Calculations on HfTiW₂Mo₂ (Imm2) (-1% biaxial strain in the (001) plane) with WC yield a near-Fermi-level density of states (DOS, window half-width ≈ 0.2 eV) of 0.491 states/eV per atom, an elastic strain energy of 3.219 meV/atom and a ⟨σ_∥⟩ (tension positive) of -2.985 GPa.
With GFN1-xTB (tight binding), we obtain for Ga4P2AsSb (Amm2) (on the lattice of In4P2AsSb) a bulk elastic modulus of 27 GPa.
With DFT (LDA), we obtain for niobium(IV) oxide (NbO₂) (P4₂/mnm) (on the lattice of VO2) a near-Fermi-level density of states (DOS, window half-width ≈ 0.2 eV) of 0.491 states/eV per atom.
With DFT (PBEsol), we obtain for NaBeSb (P6₃/mmc) (-0.8% biaxial strain in the (0001) plane) a theoretical min. direct gap of 1.518 eV.
With DFT (r2SCAN), we obtain for ScNb₃Al₁₂ (P4mm) an enthalpy of formation of -0.4 eV/atom.
With DFT (PBEsol), we obtain for topaz-type Al₂GeO₄F₂ an enthalpy of formation of -2.8 eV/atom.
Calculations on Be₃MgO₄ (I-42m) with r2SCAN+rVV10 yield a Voigt–Reuss–Hill shear modulus of 106.5 GPa, a Young's modulus E in the Hill approximation of 270.4 GPa, a C11 of 301.2 GPa, a C12 of 141.3 GPa and a C13 of 155.9 GPa.
With SCAN, we obtain for an ultrathin sheet of tungsten(IV) selenide (WSe₂) (remark: without LO-TO splitting) a top zone-centre optical mode of 312 1/cm.
Calculations on Ga₆Se₇ (P2₁/m) (at 2 GPa) with PBEsol0 (remark: doubtful) yield a theoretical band-gap energy of 1.1 eV.
With DFT (PBEsol), we obtain for In2GaAlSb4 (R3m) (+3% biaxial strain in the (0001) plane) an elastic strain energy of 16.10 meV/atom and a ⟨σ_∥⟩ (tension positive) of 2.615 GPa.
Calculations on lead hafnium oxide (PbHfO₃) (P4mm) (-0.8% uniaxial strain along [001]) with PET-OMat-S (machine-learned potential) yield a V/N of 14 Å³/atom. When unstrained PbHfO3 (Pbam) is measured, the volume is 14.10 Å³/atom (100 K, diffraction).
Calculations on V₅CN₄ (R-3m) with DFT (LDA) yield a near-Fermi-level density of states (DOS, window half-width ≈ 0.2 eV) of 0.749 states/eV per atom.